r2SCAN meta-GGA predicts that LaPbAlNbO$_6$ in I$\bar{4}$m2, tetragonal has an a-axis lattice constant of 5.549 Å, a lattice parameter c of 7.852 Å, a mass density of 7.720 g/cm3 and a nearest-neighbor distance averaged over all atoms of 2.088 Å. DFT (PBEsol) gives ordered Ge$_{0.25}$Si$_{0.75}$ in P3m1, trigonal an a-axis lattice constant of 3.871 Å, a lattice parameter c of 6.393 Å, a mass density of 3.139 g/cm3, a nearest-neighbor distance averaged over all atoms of 2.371 Å, a shortest Si–neighbor distance in the first coordination shell of 2.365 Å and a maximum distance from Si to its first-shell neighbors of 2.418 Å. DFT (PBEsol) gives WRe3B8 in Imm2 an a-axis lattice constant of 2.891 Å, a b-axis length of 15.05 Å, a lattice parameter c of 5.014 Å, a mass density of 12.62 g/cm3, a nearest-neighbor distance averaged over all atoms of 1.944 Å and a shortest Re–neighbor distance in the first coordination shell of 2.212 Å. r2SCAN meta-GGA predicts that ordered RuGe$_{0.5}$Si$_{0.5}$ in P4/mmm, tetragonal has an a-axis lattice constant of 2.959 Å, a lattice parameter c of 5.953 Å, a mass density of 9.648 g/cm3, a nearest-neighbor distance averaged over all atoms of 2.553 Å, a shortest Ru–neighbor distance in the first coordination shell of 2.537 Å and a maximum distance from Ru to its first-shell neighbors of 3.082 Å. DFT (PBE) predicts that Hf$_2$TiSe$_6$ in Immm, orthorhombic has an a-axis lattice constant of 4.850 Å, a b-axis length of 6.571 Å, a lattice parameter c of 12.80 Å, a mass density of 7.152 g/cm3 and a nearest-neighbor distance averaged over all atoms of 2.738 Å. PBE+D3(BJ) gives ordered InSe$_{0.5}$S$_{0.5}$ in R3m, rhombohedral an a-axis lattice constant of 3.946 Å, a lattice parameter c of 24.41 Å, a mass density of 5.155 g/cm3 and a nearest-neighbor distance averaged over all atoms of 2.592 Å. r2SCAN meta-GGA predicts that Hf$_2$ZrO$_6$ in P$\bar{3}$m1, trigonal has an a-axis lattice constant of 3.573 Å, a lattice parameter c of 8.752 Å, a mass density of 9.339 g/cm3 and a nearest-neighbor distance averaged over all atoms of 2.178 Å. PBE+U gives CdFe$_2$F$_8$ in I422, tetragonal an a-axis lattice constant of 5.182 Å and a lattice parameter c of 10.86 Å. DFT (PBE) predicts that Ta$_2$NbSi$_6$ in C222, orthorhombic has an a-axis lattice constant of 4.807 Å, a b-axis length of 8.330 Å, a lattice parameter c of 6.599 Å, a mass density of 7.834 g/cm3, a nearest-neighbor distance averaged over all atoms of 2.583 Å and a shortest Ta–neighbor distance in the first coordination shell of 2.618 Å. DFT (PBE) predicts that TiMn$_5$Sn$_2$ in Amm2, orthorhombic ((100) plane strained biaxially by -1.5%) (remark: doubtful) has an a-axis lattice constant of 4.422 Å, a b-axis length of 5.639 Å, a lattice parameter c of 9.181 Å, a mass density of 8.123 g/cm3, a nearest-neighbor distance averaged over all atoms of 2.521 Å and a shortest Ti–neighbor distance in the first coordination shell of 2.457 Å. DFT (PBEsol) predicts that β-trisilicon tetranitride has an a-axis lattice constant of 7.648 Å, a lattice parameter c of 2.919 Å, a mass density of 3.151 g/cm3, a nearest-neighbor distance averaged over all atoms of 1.741 Å, a shortest N–neighbor distance in the first coordination shell of 1.738 Å and a maximum distance from N to its first-shell neighbors of 1.746 Å. Measurements on it find a = 7.607, c = 2.91 Å (β, ceramic, sintered with BeO addition, X-ray diffraction) and a density of 3170 kg/m³, or 3.17 g/cm³ (β). DFT (PBEsol) predicts that Cu6AlGa in Pmm2 (at 10 GPa) has an a-axis lattice constant of 4.108 Å, a b-axis length of 5.054 Å, a lattice parameter c of 4.370 Å, a mass density of 8.748 g/cm3, a nearest-neighbor distance averaged over all atoms of 2.513 Å and a shortest Cu–neighbor distance in the first coordination shell of 2.511 Å. PBE+U predicts that CaMn2V2O7 in Cmc21 has an a-axis lattice constant of 18.07 Å, a b-axis length of 5.380 Å and a lattice parameter c of 5.545 Å. PBE+U predicts that GdRh$_6$Si$_4$ in P$\bar{6}$m2, hexagonal has an a-axis lattice constant of 7.034 Å and a lattice parameter c of 3.784 Å. PBE+U gives HgFeBO$_4$ in Ccc2, orthorhombic an a-axis lattice constant of 8.861 Å, a b-axis length of 14.84 Å and a lattice parameter c of 6.287 Å. DFT (PBE) predicts that Sn6Ge3Si in R3m (-0.8% biaxial strain in the (0001) plane) has an a-axis lattice constant of 4.398 Å, a lattice parameter c of 55.01 Å, a mass density of 5.181 g/cm3, a nearest-neighbor distance averaged over all atoms of 2.674 Å, a shortest Sn–neighbor distance in the first coordination shell of 2.620 Å and a maximum distance from Sn to its first-shell neighbors of 2.871 Å. DFT (PBEsol) predicts that clinopyroxene MgGeO3 in C2/c (+3.6% uniaxial strain along [001]) has an a-axis lattice constant of 9.565 Å, a b-axis length of 8.844 Å, a lattice parameter c of 5.359 Å, a mass density of 4.332 g/cm3, a nearest-neighbor distance averaged over all atoms of 1.812 Å and a maximum distance from Ge to its first-shell neighbors of 1.834 Å. When MgGeO3 (high clinopyroxene, C2/c) is measured, a = 9.59, b = 8.923, c = 5.155 Å (40 K, X-ray powder diffraction, on the paper's own axes). When unstrained MgGeO3 (ilmenite, R-3) is measured, the density is 4.97 g/cm³. DFT (PBEsol) predicts that chalcopyrite zinc silicon diarsenide ((001) plane strained biaxially by -1%) has an a-axis lattice constant of 5.538 Å, a lattice parameter c of 11.04 Å, a mass density of 4.774 g/cm3, a nearest-neighbor distance averaged over all atoms of 2.380 Å, a shortest Zn–neighbor distance in the first coordination shell of 2.427 Å and a maximum distance from Zn to its first-shell neighbors of 2.427 Å. Experiment gives unstrained ZnSiAs2 (chalcopyrite, I-42d) a = 5.61, c = 10.88 Å (298 K) and a density of 4.7 g/cm³. DFT (PBE) predicts that zinc blende indium monophosphide in F$\bar{4}$3m, cubic has an a-axis lattice constant of 5.965 Å, a mass density of 4.563 g/cm3, a nearest-neighbor distance averaged over all atoms of 2.583 Å, a shortest P–neighbor distance in the first coordination shell of 2.583 Å and a maximum distance from P to its first-shell neighbors of 2.583 Å. Experimentally, it has a = 5.868 Å (300 K) and a density of 4.81 g/cm³. DFT (PBE) gives Ga$_7$CCl$_{12}$ in R$\bar{3}$, rhombohedral (at p = 8 GPa) an a-axis lattice constant of 12.26 Å, a lattice parameter c of 8.618 Å, a mass density of 4.111 g/cm3, a nearest-neighbor distance averaged over all atoms of 2.353 Å, a shortest C–neighbor distance in the first coordination shell of 2.231 Å and a maximum distance from C to its first-shell neighbors of 2.231 Å. DFT (PBE) gives TmSmNi17 in R3m an a-axis lattice constant of 8.266 Å and a lattice parameter c of 12.03 Å. DFT (PBE) predicts that Pb$_6$S$_5$Se in P$\bar{3}$m1, trigonal ((0001) plane strained biaxially by -2.4%) has an a-axis lattice constant of 4.167 Å, a lattice parameter c of 21.42 Å, a mass density of 7.643 g/cm3, a nearest-neighbor distance averaged over all atoms of 2.989 Å, a shortest S–neighbor distance in the first coordination shell of 2.980 Å and a maximum distance from S to its first-shell neighbors of 2.984 Å. DFT (PBE) predicts that sulvanite-type Cu3NbS4 in P-43m has an a-axis lattice constant of 5.552 Å, a mass density of 3.996 g/cm3 and a nearest-neighbor distance averaged over all atoms of 2.341 Å. When it is measured, a = 5.5 Å (294 K, diffraction). DFT (PBE) gives PtBi$_4$ in P4/nbm, tetragonal an a-axis lattice constant of 6.722 Å, a lattice parameter c of 6.424 Å, a mass density of 11.80 g/cm3, a nearest-neighbor distance averaged over all atoms of 2.958 Å, a shortest Pt–neighbor distance in the first coordination shell of 2.958 Å and a maximum distance from Pt to its first-shell neighbors of 2.958 Å.